DFT-LDA run on rhombohedral BiFeO3 finished: net magnetization = 0.00 Bohr magnetons per atom [measured: BiFeO3 (perovskite): saturation moment per atom 0.01 μB (in a saturating field, 5 K, weak ferromagnetism of canted antiferromagnet, epitaxial film, SQUID magnetometry)]
DFT (PBE) run on GaBP2 (P3m1, trigonal), -2% uniaxial deformation along [0001] finished: mean atomic volume = 15.8 Å³ per atom
GFN1-xTB (tight binding) run on CoNi3Si8 (C2/m), +1% biaxial strain in the (100) plane finished: strain energy Es = 1.355 meV atom⁻¹, ⟨σ∥⟩ (tension positive) = 1.416 GPa
PET-OMat-S+D3(BJ) (machine-learned potential) run on 1T-SnS2 (remark: without LO-TO splitting) finished: highest optical phonon frequency at Γ = 336 cm^-1 [measured: highest zone-centre phonon 339 cm⁻¹ (single crystal, room-temperature far-infrared reflectivity)]